natisite-type Li2TiGeO5, Bi substituting for Ge, 1 in 4 by PBEsol -> calculated widest band gap in the vicinity of the Fermi level 2.388 eV, calculated E_LUMO − E_HOMO 0.353 eV
tetragonal O6 Sn1 Sr2 Ti1 [I4/m, No. 87], neutral vacancy on the Sr sublattice, 30-atom cell by PBEsol (remark: doubtful: the moment doesn't fit the electron count, so bands are partly filled on this k-mesh) -> calculated widest band gap in the vicinity of the Fermi level 3.151 eV, calculated E_LUMO − E_HOMO 0.000 eV
rhombohedral Cd1 Cl8 Zn3 [R-3m, No. 166] by rev-vdW-DF2 -> calculated widest band gap in the vicinity of the Fermi level 3.751 eV, calculated E_LUMO − E_HOMO 3.751 eV
trigonal Mo1 S3 Se1 W1 [P3m1, No. 156] by rev-vdW-DF2 -> calculated widest band gap in the vicinity of the Fermi level 0.830 eV, calculated E_LUMO − E_HOMO 0.830 eV
SiO2 [Fddd], neutral O vacancy (site 2 of 2), 36-atom cell by HSE06@PBE -> calculated widest band gap in the vicinity of the Fermi level 6.705 eV, calculated E_LUMO − E_HOMO 6.705 eV; vs measured: undoped SiO2 (amorphous, fused silica): band gap = 9.0 eV (298 K)
tetragonal Cd1 Mg1 S2 [P4/mmm, No. 123], I substituting for S (next to 2 Cd and 4 Mg), 1 in 16 by r2SCAN -> calculated widest band gap in the vicinity of the Fermi level 0.671 eV, calculated E_LUMO − E_HOMO 0.000 eV
trigonal Bi4 Ge1 Te7 [P-3m1, No. 164], neutral Ge self-interstitial, 36-atom cell by HSE06 -> calculated widest band gap in the vicinity of the Fermi level 0.594 eV, calculated E_LUMO − E_HOMO 0.000 eV, total magnetic moment per cell 0.000 μ_B, maximum site-projected spin moment 0.000 μ_B; vs measured: undoped Bi4 Ge1 Te7 (P-3m1): band gap = 0.21 eV (powder, temperature dependence of resistivity in the intrinsic region)
alpha-lead orthovanadate [C2, No. 5], Al substituting for Pb (8-fold site), 1 in 6 by HSE06 -> calculated widest band gap in the vicinity of the Fermi level 2.481 eV, calculated E_LUMO − E_HOMO 0.000 eV, total magnetic moment per cell 1 μ_B, maximum site-projected spin moment 0.504 μ_B
tetragonal O4 Si1 W1 [I-4m2, No. 119] by HSE06@PBE -> calculated widest band gap in the vicinity of the Fermi level 2.727 eV, calculated E_LUMO − E_HOMO 2.356 eV
tetragonal Cl1 I1 Rb2 [P4/mmm, No. 123], Se substituting for Cl, 1 in 8 by PBEsol -> calculated widest band gap in the vicinity of the Fermi level 2.795 eV, calculated E_LUMO − E_HOMO 0.514 eV
orthorhombic Al1 In1 P1 Sb1 [Pmm2, No. 25], neutral P on the Al site, 32-atom cell by HSEsol (remark: doubtful: the step to a band edge, which was taken from another method's bands, may not hold here) -> calculated widest band gap in the vicinity of the Fermi level 0.880 eV, calculated E_LUMO − E_HOMO 0.880 eV
S1 Se1 Sn1, freestanding sheet by PBE+D3 -> calculated widest band gap in the vicinity of the Fermi level 0.960 eV, calculated E_LUMO − E_HOMO 0.960 eV
rhombohedral C1 Hg1 O1 Sn1 [R3m, No. 160], neutral vacancy on the C sublattice, 64-atom cell by r2SCAN -> calculated widest band gap in the vicinity of the Fermi level 0.237 eV, calculated E_LUMO − E_HOMO 0.215 eV
half-Heusler ScPtSb, Au substituting for Pt, 1 in 8 by HSE06 -> calculated widest band gap in the vicinity of the Fermi level 0.746 eV, calculated E_LUMO − E_HOMO 0.000 eV
Na2Li4CdCl8 [I4/mmm], neutral Cl-on-Li antisite, 30-atom cell by HSE06@PBE (remark: doubtful: the cell, or its vacuum, may be too small for this result) -> calculated widest band gap in the vicinity of the Fermi level 2.735 eV, calculated E_LUMO − E_HOMO 2.735 eV
BiSbSe2Te, sheet by PBE0@PBE -> calculated widest band gap in the vicinity of the Fermi level 1.960 eV, calculated E_LUMO − E_HOMO 1.960 eV
trigonal Al1 B2 Ga1 N4 [P3m1, No. 156], Cd substituting for Ga, 1 in 4 by HSE06 (remark: doubtful) -> calculated widest band gap in the vicinity of the Fermi level 3.192 eV, total magnetic moment per cell 0.998 μ_B, maximum site-projected spin moment 0.231 μ_B
tetragonal Mg1 Mn1 Te2 [P-4m2, No. 115] by PBEsol -> calculated widest band gap in the vicinity of the Fermi level 1.792 eV, calculated E_LUMO − E_HOMO 1.792 eV
rhombohedral Mg1 O3 Pb1 [R3c, No. 161], Ag substituting for Mg, 25% Ag by HSE06 (remark: doubtful: the step to a band edge, which was taken from another method's bands, may not hold here) -> calculated widest band gap in the vicinity of the Fermi level 0.758 eV
Mg2ZnO3 [P-6m2], Cu substituting for Zn, 1 in 6 by PBE (remark: doubtful) -> calculated widest band gap in the vicinity of the Fermi level 0.726 eV
monoclinic Ca1 H4 Mg1 [P2_1/m, No. 11], neutral vacancy on the H sublattice (site 3 of 4), 24-atom cell by PBE0@PBE (remark: doubtful) -> calculated widest band gap in the vicinity of the Fermi level 1.788 eV
monoclinic As1 Ga2 In1 P2 [Cm, No. 8], neutral Ga on the In site, 30-atom cell by HSE06@PBE -> calculated widest band gap in the vicinity of the Fermi level 1.492 eV, calculated E_LUMO − E_HOMO 1.492 eV
orthorhombic gold(I) bromide [Fddd, No. 70], S substituting for Br, under +2% of biaxial strain in the (110) plane, 25% S by PBE -> calculated widest band gap in the vicinity of the Fermi level 1.621 eV, calculated E_LUMO − E_HOMO 0.000 eV
tetragonal S4 Sn1 Ti1 [I-4, No. 82], neutral vacancy on the Ti sublattice, 30-atom cell by HSE06 -> calculated widest band gap in the vicinity of the Fermi level 1.919 eV, calculated E_LUMO − E_HOMO 1.919 eV